Computed values

compound  space group  case  measured  functional  remark  maximum zone-center phonon frequency (no LO-TO splitting) [cm⁻¹]
CuMgO₆Zn₄  P3  -  -  SevenNet-l3i5 (machine-learned potential)  without LO-TO splitting  497
Sc2ZnSnN4  Pm  -  -  PBEsol  without LO-TO splitting  659
FeSn₄  P4/mcc  -  -  PBEsol  without LO-TO splitting  259
Ni2Cu3  Immm  -  -  SevenNet-l3i5 (machine-learned potential)  without LO-TO splitting  272
RuYZn₄  F-43m  -  -  HSE06  without LO-TO splitting  301
Al₅As₃B₃P₅  R3m  -  -  PET-MAD-S 1.6 (machine-learned potential)  without LO-TO splitting  702
P₂ScTa  P4/mmm  -  -  PET-OMAD-S (machine-learned potential)  without LO-TO splitting  396
CS2  Cmce  at 2 GPa  CS2 (Cmce) at ambient pressure: highest zone-centre phonon 1530 cm⁻¹ (ATR infrared)  LDA  without LO-TO splitting  1550
FeK₂O₆Se₂  R-3m  -  -  r2SCAN  without LO-TO splitting  797
C₂H₆N₁₀O₂  P-1  under 6 GPa pressure  -  HSE06+D3(BJ)  without LO-TO splitting  3204
Ca₆O₂SiSn  P4/mmm  -  -  SOGGA11  without LO-TO splitting  324
Ba3SiO  Imma  -  -  MACE-MPA-0+D3(BJ) (machine-learned potential)  without LO-TO splitting  291
Bi₇SbTe₁₂  Pm  -  -  PET-OMAD-S+D3(BJ) (machine-learned potential)  without LO-TO splitting  152
In2Sc3AlN6  Pm  -  -  MACE-MPA-0+D3(BJ) (machine-learned potential)  without LO-TO splitting  607
tin carbide  P6₃mc  -  -  PBEsol  without LO-TO splitting  646
In₂Ni₃Te₂  C2/m  -  -  PET-OMat-S (machine-learned potential)  without LO-TO splitting  234
Au₂Pd₇  P-31m  -  -  SevenNet-l3i5 (machine-learned potential)  without LO-TO splitting  165
Al₆CuRu₅  Cmmm  -  -  PET-OMat-S (machine-learned potential)  without LO-TO splitting  349
CdZn7Te8  R3m  -  -  Stillinger-Weber (force field)  without LO-TO splitting  277
Hf2WPt  P4/mmm  -  -  PBEsol  without LO-TO splitting  179
C₁₀HgMn₂O₁₀  P-1  -  -  rVV10  without LO-TO splitting  2047
FeInRuV  F-43m  -  -  HSE06  without LO-TO splitting  261
Ca₂MnO₂SSeZn  P3m1  -  -  MACE-MPA-0 (machine-learned potential)  without LO-TO splitting  567
AuBaMgSi₂  I-4m2  -  -  AM05  without LO-TO splitting  366